r2SCAN+U gives a neutral missing Mn atom (Va$_{\mathrm{Mn}}$) in monoclinic manganese vanadium oxide MnVO$_{4}$ (space group C2/c, #15) a ΔM$_{tot}$ per vacancy of 5 μB.
an optimally tuned hybrid with spin-orbit coupling gives chalcopyrite CuAlS2 (space group I-42d) a calculated band gap of 3.55 eV. In the lab, it shows a band gap of 3.5 eV (optical absorption and thermoreflectance).
r²SCAN gives Pt2InSe3 (space group P-3m1) a calculated band gap of 0.00 eV.
r2SCAN+rVV10 predicts that CaTe2O5 (space group P21/c) has a bulk modulus of 36 GPa.
r²SCAN predicts that cubic Pr-Y-Mg compound PrYMg$_{4}$ (space group F$\bar{4}$3m, #216) (remark: 4f moments left out) has a net magnetic moment μ of 0.00 μ_B/atom.
r²SCAN gives tetragonal GeLaORh (space group P4/nmm, #129) a ρ$_{calc}$ of 7.41 g/cm³, a signed distance to the hull of all other phases (positive above) of -47 meV per atom, a cohesive energy (E$_{coh}$) of 6.10 eV atom⁻¹ and a total density of states (TDOS) at E$_{F}$ of 0.26 per eV per atom.
r²SCAN gives GeSeS (space group P21/c) a ρ$_{calc}$ of 3.70 g/cm³, a signed distance to the hull of all other phases (positive above) of 8 meV per atom and a cohesive energy (E$_{coh}$) of 3.47 eV atom⁻¹. As measured, GeSeS (β) has a density of 3.6 g/cm³ (phase obtained by shock compression).
r²SCAN predicts that triclinic zirconium tantalum vanadium carbide Zr$_{7}$Ta$_{8}$VC$_{16}$ (space group P$\bar{1}$, #2) has a highest magnetic moment on any atom of 1.32 μB, a μ$_{0M}$ of 0.00 T, an absolute spin polarisation at the Fermi level of 0.00 % and an energy of the lowest non-ferromagnetic order relative to the ferromagnetic state of -15 meV per magnetic atom.
r2SCAN+rVV10 gives tetragonal Li-Ac-Bi compound LiAcBi (space group P4/nmm, #129) a ρ$_{calc}$ of 8.28 g/cm³, a signed distance to the hull of all other phases (positive above) of 36 meV per atom, a cohesive energy (E$_{coh}$) of 3.55 eV atom⁻¹ and a total density of states (TDOS) at E$_{F}$ of 0.19 per eV per atom.
r2SCANh gives triclinic As$_{4}$Cd$_{7}$P$_{12}$PbSi$_{8}$ (space group P1, #1) a net magnetic moment μ of 0.00 μ_B/atom.
r2SCAN+rVV10 predicts that tetragonal GeHfS (space group P4/nmm, #129) has a ρ$_{calc}$ of 9.11 g/cm³, a signed distance to the hull of all other phases (positive above) of -63 meV per atom, a cohesive energy (E$_{coh}$) of 5.84 eV atom⁻¹ and a total density of states (TDOS) at E$_{F}$ of 0.13 per eV per atom. As measured, GeHfS (P4/nmm) has a density of 9.09 g/cm³ (tetragonal, X-ray density).
r2SCAN+U gives cubic lanthanum copper cobalt oxide La$_{8}$Cu$_{7}$CoO$_{24}$ (space group Pm$\bar{3}$m, #221) a formation energy from the elements of -2.28 eV atom⁻¹.
HISS predicts that tetragonal silver mercury oxide Ag$_{2}$HgO$_{2}$ (space group P4$_{3}$2$_{1}$2, #96) has a calculated bandgap energy E$_{g}$ from HISS of 1.92 eV and a calculated difference between the lowest direct and fundamental band gaps (E$_{dir}$ − E$_{g}$) in HISS of 0.00 eV.
the study of adsorption in HSE06+D4 (starting from r2SCAN's structures) gives the (01$\bar{1}$2) surface plane of trigonal Sc$_{3}$SiTe$_{2}$ (space group P$\bar{3}$m1, #164) an E$_{ads}$(H) from HSE06+D4 of -0.16 eV.
r2SCAN+rVV10 gives rhombohedral yttrium iridium telluride Y$_{2}$IrTe (space group R$\bar{3}$m, #166) a modulus of rigidity of 37 GPa and an elastic modulus of 95 GPa.
r²SCAN gives monoclinic Ba-Cu-Ga compound BaCu$_{2}$Ga$_{2}$ (space group C2/c, #15) a formation energy from the elements of -0.31 eV atom⁻¹.
r²SCAN gives NaCaAl(PO4)(OH)F2 (space group P21/m) a modulus of rigidity of 40 GPa and an elastic modulus of 101 GPa.
r²SCAN predicts that orthorhombic erbium scandium palladium telluride Er$_{5}$Sc$_{2}$Pd$_{2}$Te$_{2}$ (space group Imm2, #44) has a bulk modulus of 71 GPa.
r²SCAN predicts that orthorhombic nickel iridium germanide NiIrGe$_{2}$ (space group Pmc2$_{1}$, #26) has a formation energy from the elements of -0.31 eV atom⁻¹.
r2SCAN, with a core hole predicts that rhombohedral Sb$_{2}$Te$_{3}$ (element: Sb) has a mean E$_{B}$(Sb 3d5/2) with the core hole included of 528.78 eV and a maximum Sb 3d5/2 BE difference between sites of 0.00 eV.
HSE06 predicts that tetragonal BrLaO (space group P4/nmm, #129) has a volume of 23.6 Å^3/atom. As measured, it has a volume of 21.31 Å³/atom (diffraction).
HSE06 gives tetragonal magnesium cadmium sulfide MgCd$_{4}$S$_{5}$ (space group I$\bar{4}$, #82) a calculated minimum direct energy gap of 2.59 eV and a calculated band gap including spin-orbit coupling of 2.57 eV.
LDA predicts that a neutral missing Hf atom (v$_{\mathrm{Hf}}$) in tetragonal hafnium silicide Hf$_{2}$Si (space group I4/mcm, #140) has a ΔM$_{tot}$ per vacancy of 0.00 μB.
r²SCAN gives Gd2Al3 (space group R-3m) a formation energy from the elements of -0.48 eV atom⁻¹.
r²SCAN predicts that triclinic Li$_{2}$O$_{13}$Si$_{5}$V$_{2}$ (space group P$\bar{1}$, #2) has a net magnetic moment μ of 0.00 μ_B/atom.
r²SCAN predicts that monoclinic CLa$_{16}$O$_{72}$Si$_{23}$ (space group Cm, #8) has a ρ$_{calc}$ of 4.17 g/cm³, a signed distance to the hull of all other phases (positive above) of 59 meV per atom and a cohesive energy (E$_{coh}$) of 6.71 eV atom⁻¹.
HSE06 predicts that cubic GeSi$_{7}$ (space group I$\bar{4}$3m, #217) has a calculated minimum direct energy gap of 1.22 eV and a calculated band gap including spin-orbit coupling of 1.07 eV.
r²SCAN predicts that the (0001) surface plane of trigonal Ni-Cu-Al compound NiCuAl (space group P$\bar{3}$m1, #164) (without spin polarization) has a workfunction of 4.48 eV.
HSE06 predicts that monoclinic S$_{2}$TeZn$_{3}$ (space group Cc, #9) has a calculated minimum direct energy gap of 2.50 eV, a calculated band gap including spin-orbit coupling of 2.39 eV, a ρ$_{calc}$ of 4.74 g/cm³ and a signed distance to the hull of all other phases (positive above) of 41 meV per atom.
PBE0 predicts that monoclinic O$_{7}$Si$_{2}$Ti$_{2}$ (space group C2/m, #12) has a calculated minimum direct energy gap of 3.99 eV, a ρ$_{calc}$ of 3.62 g/cm³ and a signed distance to the hull of all other phases (positive above) of 3 meV per atom.
r²SCAN predicts that Ge2SeS (space group P21/m) has a bulk modulus of 23 GPa.
r2SCAN+rVV10 gives Y2Zn5Si (space group Cmcm) a ρ$_{calc}$ of 6.20 g/cm³, a signed distance to the hull of all other phases (positive above) of -10 meV per atom, a cohesive energy (E$_{coh}$) of 3.26 eV atom⁻¹ and a total density of states (TDOS) at E$_{F}$ of 0.36 per eV per atom.